Q: What does PET-OMat-S (machine-learned potential) give for Ag6SiMoO8 (R3) (+1.5% (10-10) biaxial strain)?
A: The strain energy Es is 1.255 meV/atom and the direction-averaged in-plane stress σip (positive for tension) is 0.805 GPa.

Measurements on Na2PtH4 (I4/mmm) find a volume of 13.49 Å³/atom (diffraction).
Q: What does r2SCAN+rVV10 give for Na2PtH4 (I4/mmm)?
A: The cell volume per atom is 12 Å^3/atom.

Q: What does PET-OMAD-S (machine-learned potential) give for Cs3AuTe (P63/mmc) (remark: without LO-TO splitting)?
A: The highest phonon wavenumber at q = 0 (without LO–TO splitting) is 122 cm^-1.

Task: estimate the GGA-PBEsol result for Ba2FeVO6 (Pmm2) (-3% (100) biaxial strain).
Answer: lattice constant a 3.928 angstrom, lattice parameter b 7.803 angstrom, c-axis lattice parameter 3.839 angstrom, density ρ 6.738 g/cm³, average nearest-neighbor distance 2.044 angstrom and minimum first-shell coordination distance d_min of V 1.799 angstrom